## In4NAs3 (P3m1, no. 156)
HSE06 results
V/N: 25.0 Å³/atom

## Ba3SrNi2P2O12 (P-4m2, no. 115)
PBEsol results
V/N: 11.7 Å³/atom

## β-mercury sulfide (F-43m, no. 216), -2.4% uniaxial strain along [111]
r²SCAN-L results
V/N: 26.5 Å³/atom
experiment: unstrained HgS (F-43m): volume 25.05 Å³/atom (diffraction)

## hafnium germanate (Cmmm, no. 65), -2.4% biaxial strain in the (100) plane
HSE06 results
V/N: 10.5 Å³/atom
experiment: unstrained HfGeO4 (I41/a): volume 10.34 Å³/atom (diffraction)

## Al6BAs7 (R3m, no. 160), +0.75% biaxial strain in the (0001) plane
PET-OMat-S (machine-learned potential) results
V/N: 22.5 Å³/atom

## Cu6Ge (R-3m, no. 166)
r²SCAN results
V/N: 12.0 Å³/atom

## Sr3Zn6Ga3PbGe2 (Fmm2, no. 42)
r²SCAN results
V/N: 21.1 Å³/atom

## Co4P6N12O (I-43m, no. 217)
PET-OMat-S (machine-learned potential) results
remark: not the ground state
V/N: 11.5 Å³/atom

## TiMo3Se2Te6 (P3m1, no. 156)
rev-vdW-DF2 results
V/N: 24.5 Å³/atom

## ilmenite-type ZnSiO3 (R-3), +2% biaxial strain in the (10-10) plane
r²SCAN results
V/N: 9.2 Å³/atom
experiment: unstrained ZnSiO3 (C2/c): volume 11.05 Å³/atom (diffraction)

## VCrIr10 (Imm2, no. 44)
PET-OMat-S (machine-learned potential) results
V/N: 14.2 Å³/atom

## W2HfS5Te (Cm, no. 8)
HSE06+D3 results
V/N: 20.9 Å³/atom

## BeAg2SnTe4 (Ama2, no. 40)
PBEsol results
V/N: 29.6 Å³/atom

## C20H20S2 (P-1, no. 2), at 2 GPa
r²SCAN+D3(BJ) results
V/N: 8.3 Å³/atom
experiment: C20H20S2 (P-1) at ambient pressure: volume 10.03 Å³/atom (300 K, diffraction)

## CuPb4S2Te3 (I4mm)
PET-OMat-S (machine-learned potential) results
V/N: 30.2 Å³/atom

## Ag2MnGaSe4 (Aem2)
PBEsol results
V/N: 24.1 Å³/atom

## Ba3Nb2SnO9 (P-3m1, no. 164)
SevenNet-0 (machine-learned potential) results
V/N: 14.6 Å³/atom

## Pb4H6Cl10Si4 (P-1, no. 2), at 3 GPa
r²SCAN+rVV10 results
V/N: 20.5 Å³/atom

## YAgSn2S4 (P2/m, no. 10)
SevenNet-l3i5 (machine-learned potential) results
V/N: 23.4 Å³/atom

## Mg3Zn4Se7 (R3m, no. 160)
HSE06 results
V/N: 24.5 Å³/atom

## Cs2NpBr6 (Fm-3m)
PBEsol+U results
remark: not the ground state
V/N: 36.9 Å³/atom

## VMnAl2 (P4/mmm)
PET-OMat-S (machine-learned potential) results
V/N: 13.8 Å³/atom

## SnZnSe2 (P3m1)
PET-OMAD-S+D3(BJ) (machine-learned potential) results
V/N: 25.4 Å³/atom

## Pd (Fm-3m)
EAM (force field) results
V/N: 14.7 Å³/atom
experiment: volume 14.75 Å³/atom (diffraction)